Simulation summary

B₄P₂AsSb (P3m1) by DFT (r2SCAN) -> lattice parameter a 3.368 Å, lattice constant c 11.19 Å, ρ_calc 4.561 g/cm3, average nearest-neighbor distance ⟨dNN⟩ 2.025 Å
Lu₂ZnNi₂ (Immm) by DFT (r2SCAN) -> lattice parameter a 4.129 Å, lattice constant b 5.264 Å, lattice constant c 7.874 Å, ρ_calc 10.34 g/cm3, average nearest-neighbor distance ⟨dNN⟩ 2.562 Å, minimum first-shell distance around Lu 2.740 Å
SrCr4Se8 (R-3m), no spin by DFT (r2SCAN) -> lattice parameter a 6.741 Å, lattice constant c 23.04 Å, ρ_calc 5.095 g/cm3, average nearest-neighbor distance ⟨dNN⟩ 2.486 Å
CsRbBr2Cl4 (R-3m) by hybrid DFT (HSE06) -> lattice parameter a 6.295 Å, lattice constant c 23.63 Å, ρ_calc 3.194 g/cm3, average nearest-neighbor distance ⟨dNN⟩ 2.665 Å
LaAu2Li2 (I4/mmm), -1.6% biaxial strain in the (001) plane by DFT (r2SCAN) -> lattice parameter a 3.949 Å, lattice constant c 13.37 Å, ρ_calc 8.708 g/cm3, average nearest-neighbor distance ⟨dNN⟩ 2.804 Å, minimum first-shell distance around Li 2.715 Å, maximum distance from Li to its first-shell neighbors 2.792 Å
Ti3MoAl2 (Cmmm), +3% biaxial strain in the (100) plane by DFT (r2SCAN) -> lattice parameter a 4.443 Å, lattice constant b 13.98 Å, lattice constant c 6.426 Å, ρ_calc 4.882 g/cm3, average nearest-neighbor distance ⟨dNN⟩ 2.725 Å, minimum first-shell distance around Mo 2.689 Å
WMo₂S₂Te₄ (P3m1) by r2SCAN+D3(BJ) -> lattice parameter a 3.392 Å, lattice constant c 21.04 Å, ρ_calc 7.526 g/cm3, average nearest-neighbor distance ⟨dNN⟩ 2.618 Å, minimum first-shell distance around W 2.462 Å, maximum distance from W to its first-shell neighbors 2.464 Å
SrZnC₂O₆ (R-3) by hybrid DFT (HSE06) -> lattice parameter a 4.910 Å, lattice constant c 16.80 Å, ρ_calc 3.877 g/cm3, average nearest-neighbor distance ⟨dNN⟩ 1.489 Å
CrGaB₂O₆ (R-3), uniaxial [0001] strain of +0.75% by DFT (PBEsol) -> lattice parameter a 4.575 Å, lattice constant c 14.28 Å, ρ_calc 4.608 g/cm3, average nearest-neighbor distance ⟨dNN⟩ 1.505 Å, minimum first-shell distance around Cr 1.991 Å, maximum distance from Cr to its first-shell neighbors 1.991 Å
ZnY₂Pd₃ (P4/mmm) by DFT (r2SCAN) (remark: doubtful: the k-mesh, or the interpolation on it, may be too coarse) -> lattice parameter a 3.433 Å, lattice constant c 9.655 Å
AuPTe (Cm), -1.2% uniaxial strain along [010] by DFT (PBEsol) -> lattice parameter a 7.313 Å, lattice constant b 3.847 Å, lattice constant c 4.629 Å, ρ_calc 9.067 g/cm3, average nearest-neighbor distance ⟨dNN⟩ 2.480 Å, minimum first-shell distance around Au 2.444 Å
Nb₃Mn₅Co₃Al (P3m1) by DFT (r2SCAN) -> lattice parameter a 4.722 Å, lattice constant c 7.717 Å, ρ_calc 8.439 g/cm3, average nearest-neighbor distance ⟨dNN⟩ 2.452 Å
CePtSi (I41md), at 4.5 GPa by DFT (r2SCAN) -> lattice parameter a 4.062 Å, lattice constant c 14.58 Å, ρ_calc 10.03 g/cm3, average nearest-neighbor distance ⟨dNN⟩ 2.622 Å, minimum first-shell distance around Ce 3.107 Å, maximum distance from Ce to its first-shell neighbors 3.189 Å; vs observed: CePtSi (LaPtSi type, I41md) at ambient pressure: a = 4.202, c = 14.484 Å
Ni8CuRhAl10 (I4/mmm) by DFT (r2SCAN) -> lattice parameter a 4.062 Å, lattice constant c 29.10 Å, ρ_calc 6.265 g/cm3, average nearest-neighbor distance ⟨dNN⟩ 2.483 Å, minimum first-shell distance around Ni 2.469 Å, maximum distance from Ni to its first-shell neighbors 2.493 Å
NiTi (P31m), uniaxial [0001] strain of -1% by DFT (PBEsol) -> lattice parameter a 7.190 Å, lattice constant c 5.233 Å, ρ_calc 6.797 g/cm3, average nearest-neighbor distance ⟨dNN⟩ 2.458 Å, minimum first-shell distance around Ni 2.411 Å, maximum distance from Ni to its first-shell neighbors 2.822 Å; vs observed: unstrained NiTi (austenite, Pm-3m): density = 6.45 g/cm³ (typical value for wire)
Co₂Al₃ (P-3m1), ε_biax = -1% in the (11-20) plane by DFT (r2SCAN) -> lattice parameter a 3.965 Å, lattice constant c 4.786 Å, ρ_calc 5.027 g/cm3, average nearest-neighbor distance ⟨dNN⟩ 2.380 Å, minimum first-shell distance around Co 2.380 Å, maximum distance from Co to its first-shell neighbors 2.683 Å
TaVO5 (Pmc21), +3% biaxial strain in the (001) plane by DFT (PBEsol) -> lattice parameter a 3.497 Å, lattice constant b 12.01 Å, lattice constant c 5.381 Å, ρ_calc 4.582 g/cm3, average nearest-neighbor distance ⟨dNN⟩ 1.776 Å, minimum first-shell distance around Ta 1.826 Å
RuAuF₆ (R-3m) by DFT (r2SCAN) -> lattice parameter a 7.146 Å, lattice constant c 7.184 Å, ρ_calc 6.460 g/cm3, average nearest-neighbor distance ⟨dNN⟩ 1.967 Å
Co₃CuAl₄ (P4/mmm) by DFT (r2SCAN) -> lattice parameter a 2.822 Å, lattice constant c 11.68 Å, ρ_calc 6.216 g/cm3, average nearest-neighbor distance ⟨dNN⟩ 2.458 Å, minimum first-shell distance around Cu 2.552 Å, maximum distance from Cu to its first-shell neighbors 2.996 Å
RhNiAgIn3 (Amm2), -2% biaxial strain in the (001) plane by DFT (r2SCAN) -> lattice parameter a 3.132 Å, lattice constant b 4.519 Å, lattice constant c 14.21 Å, ρ_calc 10.13 g/cm3, average nearest-neighbor distance ⟨dNN⟩ 2.726 Å, minimum first-shell distance around Ni 2.665 Å
chalcopyrite zinc tin diarsenide by hybrid DFT (HSE06) -> lattice parameter a 5.880 Å, lattice constant c 11.78 Å, ρ_calc 5.445 g/cm3, average nearest-neighbor distance ⟨dNN⟩ 2.516 Å, minimum first-shell distance around As 2.483 Å, maximum distance from As to its first-shell neighbors 2.616 Å; vs observed: a = 5.851, c = 11.704 Å (chalcopyrite, 298 K), density = 5.53 g/cm³ (chalcopyrite, pycnometric)
CuAlSTe (I2₁2₁2₁) by DFT (PBEsol) -> lattice parameter a 5.622 Å, lattice constant b 5.647 Å, lattice constant c 11.18 Å, ρ_calc 4.683 g/cm3, average nearest-neighbor distance ⟨dNN⟩ 2.373 Å
Be₂Zn₃S₅ (R3m) by DFT (r2SCAN) -> lattice parameter a 3.666 Å, lattice constant c 45.16 Å, ρ_calc 3.549 g/cm3, average nearest-neighbor distance ⟨dNN⟩ 2.205 Å, minimum first-shell distance around Zn 2.289 Å, maximum distance from Zn to its first-shell neighbors 2.320 Å
ScPd₆Sb (P4/mmm) by DFT (r2SCAN) -> lattice parameter a 5.632 Å, lattice constant c 4.027 Å, ρ_calc 10.47 g/cm3, average nearest-neighbor distance ⟨dNN⟩ 2.798 Å, minimum first-shell distance around Sb 2.816 Å, maximum distance from Sb to its first-shell neighbors 2.849 Å
lanthanum monosilicate (C2/c), ε_biax = +1.5% in the (001) plane by DFT (r2SCAN) -> lattice parameter a 11.61 Å, lattice constant b 12.03 Å, lattice constant c 11.53 Å, ρ_calc 4.835 g/cm3, average nearest-neighbor distance ⟨dNN⟩ 1.918 Å, minimum first-shell distance around Si 1.630 Å
ZrTiSe₂S₂ (P2/m), ε_biax = +1.5% in the (100) plane by HSE06+D3 -> lattice parameter a 6.072 Å, lattice constant b 3.653 Å, lattice constant c 6.314 Å, ρ_calc 4.285 g/cm3, average nearest-neighbor distance ⟨dNN⟩ 2.502 Å, minimum first-shell distance around Se 2.570 Å
ZnSnP₁₄ (Pnma), uniaxial [010] strain of +3% by hybrid DFT (HSE06) -> lattice parameter a 12.94 Å, lattice constant b 10.09 Å, lattice constant c 10.55 Å, ρ_calc 2.978 g/cm3, average nearest-neighbor distance ⟨dNN⟩ 2.250 Å, minimum first-shell distance around Zn 2.451 Å
Au6InSn2 (C2/m) by DFT (PBEsol) -> lattice parameter a 8.584 Å, lattice constant b 4.939 Å, lattice constant c 8.648 Å, ρ_calc 14.39 g/cm3, average nearest-neighbor distance ⟨dNN⟩ 2.835 Å, β (conventional cell) 105.1 degrees
In₄TeSeS₂ (P1), Cm atomic arrangement with 50% mixed pairs by HSE06+D3 -> lattice parameter a 4.025 Å, lattice constant b 6.950 Å, lattice constant c 9.035 Å, ρ_calc 4.976 g/cm3, average nearest-neighbor distance ⟨dNN⟩ 2.578 Å
SnGe3S4 (Pmmm), at 0.5 GPa by DFT (r2SCAN) -> lattice parameter a 3.872 Å, lattice constant b 5.497 Å, lattice constant c 7.778 Å, ρ_calc 4.662 g/cm3, average nearest-neighbor distance ⟨dNN⟩ 2.706 Å, minimum first-shell distance around Sn 2.749 Å
HfRuGe (P-62m) by DFT (r2SCAN) -> lattice parameter a 6.712 Å, lattice constant c 3.733 Å, ρ_calc 12.05 g/cm3, average nearest-neighbor distance ⟨dNN⟩ 2.598 Å, min. NN distance for Ru 2.491 Å; vs observed: a = 6.715, c = 3.726 Å
Sc₆AlGaO₂ (Fmmm), uniaxial [010] strain of -0.5% by DFT (r2SCAN) -> lattice parameter a 6.576 Å, lattice constant b 8.427 Å, lattice constant c 12.22 Å, ρ_calc 3.909 g/cm3, average nearest-neighbor distance ⟨dNN⟩ 2.353 Å, minimum first-shell distance around Ga 3.038 Å